Pd6GeSi2 (P3), Bi substituting for Si (site 1 of 2), 1 in 6 | DFT (PBE) | mean density of states in a window of roughly ±0.4 eV centred on EF: 0.218 states/eV per atom
(001)-oriented InScN2 surface (No. 141), t_film = 9.1 Å | DFT-LDA (remark: doubtful: it includes the strain energy of another functional's geometry) | E_surf: 1.27 J/m2
ZrNbO4 (P-4m2) | DFT (PBE) (remark: doubtful) | mean density of states in a window of roughly ±0.4 eV centred on EF: 0.505 states/eV per atom
GaInSe2 (No. 8), atomically thin sheet, 1-layer slab | SevenNet-0+D3(BJ) (machine-learned potential) | cleavage energy: 0.28 J/m2
TiTaC2 (R-3m), neutral C vacancy (next to 6 Ta), 32-atom cell | DFT (PBEsol) | mean density of states in a window of roughly ±0.4 eV centred on EF: 0.293 states/eV per atom
TaW2MoS8 (P1) | PET-OMAD-S (machine-learned potential) (remark: doubtful: it includes the strain energy of another functional's geometry) | energy of mixing ΔE_mix (reference states: W3MoS8 and Ta3MoS8, both in space group Cm): -14.79 meV/atom
InTe (R3m), sheet, 3 layers | r2SCAN+D3(BJ) | CBM effective mass: 0.31 m_0
(001)-oriented BiBa2Sb2 surface (No. 71), t_film = 15.0 Å | DFT (PBEsol) | theoretical band gap: 0.00 eV
(110)-oriented K surface (No. 229), t_film = 11.2 Å | r2SCAN meta-GGA (remark: doubtful: it includes the strain energy of another functional's geometry) | E_surf: 0.12 J/m2 [experiment: K (bcc, Im-3m): mean surface energy 0.149 J/m²]
TiNb2HfO8 (No. 47) | DFT (PBEsol) | cell volume per atom: 11.6 Å³ per atom
(11-20)-oriented AlGaAsSb surface (No. 160), t_film = 10.6 Å | DFT (PBE) | mean NN distance: 2.525 Å | slab thickness d between the centres of the outermost atoms: 9.294 Å | shortest interatomic distance: 2.459 Å
MnFe5 (P2/m), (100) surface, 4.8 Å film | DFT (PBEsol) | E_surf: 3.07 J/m2
pyrochlore Cd2Sb2O7 | DFT (PBEsol) | lattice constant a: 10.33 Å [experiment: a = 10.18 Å (cubic, romeite type)]
(001)-oriented Li4NH surface (No. 88), t_film = 7.4 Å | DFT (PBEsol) | E_surf: 0.87 J/m2
TiNbRu2 (P4/mmm) | PET-OMat-S (machine-learned potential) | cell volume per atom: 15.3 Å³ per atom
Cd6Se2STe3 (No. 157) | PET-OMat-S (machine-learned potential) | G_Hill: 13.62 GPa | isotropic Young's modulus in the Voigt–Reuss–Hill (VRH) scheme: 36.66 GPa | largest normal-mode wavenumber at the simulation cell's Brillouin-zone center: 244.2 cm-1 | energy of mixing ΔE_mix (reference states: Cd2STe and Cd2SeTe, both in space group P3m1): -0.991 meV/atom | polycrystalline Poisson's ratio ν (Hill average): 0.346 | longitudinal sound velocity vl (polycrystalline): 3.294 km/s
InN (No. 216) | MACE-MPA-0 (machine-learned potential) | cell volume per atom: 16.2 Å³ per atom [experiment: InN (P63mc): volume 15.39 Å³/atom (diffraction)]
HgNiRb3KO4 (No. 38) | DFT (PBE) (remark: doubtful) | average distance from Hg to its 2 nearest neighbors: 1.986 Å
In6P5As (No. 21), P_i^0 defect, supercell of 24 atoms | r2SCAN meta-GGA | maximum host-atom displacement: 1.116 Å
GaAgSeS (No. 24) | DFT (PBEsol) | formation energy from the elements: -0.46 eV per atom
GeSi2O6 (No. 5), N_O defect (site 2 of 3), 4.17% N substitution | DFT (PBEsol) | total magnetization of the cell: 1 μB
(100)-oriented Ga3Zr surface (No. 139), t_film = 5.9 Å | r2SCAN meta-GGA (remark: doubtful: it includes the strain energy of another functional's geometry) | E_surf: 1.59 J/m2
Ni3IrGe2Si2 (No. 6) | DFT-LDA | theoretical band gap: 0.00 eV
CuPt-ordered Ga2PAs (R3m), (11-20) surface, 6.0 Å film | WC+SOC | theoretical band gap: 0.36 eV [experiment: bulk Ga2PAs (alloy, F-43m): band gap 2.0 eV (300 K)]